Computed values

r2SCAN meta-GGA gives hexagonal close-packed rhenium (7.5 GPa) an atomic volume of 14.4 Å³/atom. In experiments on Re (P63/mmc) at ambient pressure, the volume is 14.71 Å³/atom (diffraction).